Computed values

Q: What does r2SCAN meta-GGA give for RbNa<sub>2</sub>HgF<sub>8</sub> (P-1, triclinic)?
A: The E<sub>f</sub> is -1.94 eV per atom.

Task: estimate the r2SCAN meta-GGA result for PdPtSe2 (P-4m2).
Answer: E<sub>f</sub> -0.37 eV per atom

Q: What does r2SCAN meta-GGA give for LaPd<sub>2</sub>Cu<sub>3</sub> (P6/mmm, hexagonal)?
A: The E<sub>f</sub> is -0.44 eV per atom.

Q: What does r2SCAN+rVV10 give for Ca<sub>4</sub>NS (P2/m, monoclinic)?
A: The E<sub>f</sub> is -1.21 eV per atom.

Q: What does r2SCAN meta-GGA give for La<sub>6</sub>Ge<sub>2</sub>N (P2<sub>1</sub>/c, monoclinic)?
A: The E<sub>f</sub> is -0.83 eV per atom.

Task: estimate the r2SCAN meta-GGA result for RuB (Immm, orthorhombic).
Answer: E<sub>f</sub> -0.35 eV per atom

Task: estimate the r2SCAN+U+rVV10 result for NaW<sub>6</sub>CCl<sub>18</sub> (P1, triclinic).
Answer: E<sub>f</sub> -0.94 eV per atom

Task: estimate the r2SCAN meta-GGA result for HfTiRu (Amm2, orthorhombic).
Answer: E<sub>f</sub> -0.53 eV per atom

Task: estimate the r2SCAN+U+rVV10 result for TlGeVBr6 (P312).
Answer: E<sub>f</sub> -0.83 eV per atom

Task: estimate the r2SCAN+U result for Li<sub>3</sub>CuNi<sub>2</sub>O<sub>6</sub> (C2/m, monoclinic).
Answer: E<sub>f</sub> -1.43 eV per atom

Q: What does r2SCAN meta-GGA give for A15 Nb<sub>3</sub>Pb?
A: The E<sub>f</sub> is 0.03 eV per atom.
When it is measured, the formation enthalpy is -41.6 kJ/mol (high-temperature direct synthesis calorimetry).

Task: estimate the r2SCAN meta-GGA result for Hf<sub>2</sub>FePd (P4/mmm, tetragonal).
Answer: E<sub>f</sub> -0.41 eV per atom